{"formula": "tetragonal Na2CoP2O7", "xc": "r2SCAN meta-GGA", "average volume per atom [Å³/atom]": 12.8}
{"formula": "Ba5La3As6", "sg": "P1", "xc": "r2SCAN meta-GGA", "ρ_calc [g/cc]": 5.63, "energy relative to the most stable decomposition products [meV/atom]": 38, "cohesive energy per atom [eV atom⁻¹]": 4.27, "total DOS at the Fermi energy [per eV per atom]": 0.58}
{"formula": "Fe2F5 (iron fluoride)", "sg": "#5", "xc": "r2SCAN+U", "formation energy from the elements [eV atom⁻¹]": -2.51}
{"formula": "NaRhO2 (sodium rhodium oxide)", "sg": "#166", "expt.": "volume 10.75 Å³/atom (diffraction)", "xc": "DFT (PBE)", "average volume per atom [Å³/atom]": 11.2}
{"formula": "B1 Mn1 O4 Ra1", "sg": "#174", "xc": "r2SCAN+U+rVV10", "theoretical energy gap [eV]": 1.66}
{"formula": "Pt3Au intermetallic", "sg": "#221", "xc": "r2SCAN+rVV10", "average volume per atom [Å³/atom]": 15.6}
{"formula": "Ca1 H3 N1", "sg": "#59", "xc": "r2SCAN meta-GGA", "net magnetization [μB per atom]": 0.00}
{"formula": "KMo2Se2", "sg": "P-6m2", "xc": "r2SCAN meta-GGA", "theoretical energy gap [eV]": 0.00}
{"formula": "C1 Gd3 N1 O1", "sg": "#156", "xc": "r2SCAN meta-GGA", "average volume per atom [Å³/atom]": 15.8}
{"formula": "KAg4I5 (potassium silver iodide)", "sg": "#156", "xc": "HSEsol", "theoretical direct band gap [eV]": 2.02, "ρ_calc [g/cc]": 5.10, "energy relative to the most stable decomposition products [meV/atom]": 35}
{"formula": "Ba3 C2 Ge4", "sg": "#72", "xc": "HSE06 hybrid DFT", "theoretical energy gap [eV]": 0.70}
{"formula": "YTiCu2In intermetallic", "sg": "#136", "case": "spin-unpolarized", "xc": "r2SCAN meta-GGA", "formation energy from the elements [eV atom⁻¹]": -0.25}
{"formula": "NaLi2AlF6 (sodium lithium aluminum fluoride)", "sg": "#146", "xc": "r2SCAN meta-GGA", "ρ_calc [g/cc]": 2.96, "energy relative to the most stable decomposition products [meV/atom]": 36, "cohesive energy per atom [eV atom⁻¹]": 4.73}
{"formula": "Sc3Ni2Si (scandium nickel silicide)", "sg": "#227", "xc": "r2SCAN meta-GGA", "largest site-resolved magnetic moment [μ_B]": 0.07, "μ_0M_s [T]": 0.06, "magnitude of the spin polarization at the Fermi level [%]": 6, "energy change from FM to the most stable non-FM ordering [meV per magnetic atom]": 8}
{"formula": "Mg3 S2 Te1", "sg": "#44", "xc": "HSE06 hybrid DFT", "theoretical direct band gap [eV]": 2.96}
{"formula": "AgBiSe2", "sg": "P3m1", "expt.": "AgBiSe2 (P-3m1): formation enthalpy -94.1 kJ/mol (298 K, EMF)", "xc": "r2SCAN+rVV10", "formation energy from the elements [eV atom⁻¹]": -0.30}
{"formula": "Ge1 Mn2 Ni2 Te1", "sg": "#115", "xc": "r2SCAN meta-GGA", "formation energy from the elements [eV atom⁻¹]": -0.29}
{"formula": "CaSmAlO4", "sg": "I4mm", "xc": "r2SCAN+rVV10", "remark": "4f moments left out", "net magnetization [μB per atom]": 0.00}
{"formula": "RbAlGe3O8", "sg": "P42/m", "xc": "r2SCAN+rVV10", "formation energy from the elements [eV atom⁻¹]": -2.25}
{"formula": "Co2V4O13 (cobalt vanadium oxide)", "sg": "#12", "case": "temperature: 1200", "xc": "PET-MAD corrected by r2SCAN+U, by classical dynamics at 300 K", "linear thermal expansion coefficient at 300 K from molecular dynamics with a DFT-corrected potential [10⁻⁶/K]": 4.8}
{"formula": "LuPt intermetallic", "sg": "#62", "xc": "r2SCAN meta-GGA", "average volume per atom [Å³/atom]": 20.7}
{"formula": "Br3 H5 N1 P1", "sg": "#2", "xc": "r2SCAN+D4", "average volume per atom [Å³/atom]": 17.8}
{"formula": "monoclinic Cu2SiS3", "expt.": "band gap 2.56 eV (powder)", "xc": "DD-r2SCANH with spin-orbit coupling", "theoretical energy gap [eV]": 2.51}
{"formula": "Ta2WTe (tantalum tungsten telluride)", "sg": "#129", "xc": "DFT (PBE)", "net magnetization [μB per atom]": 0.00}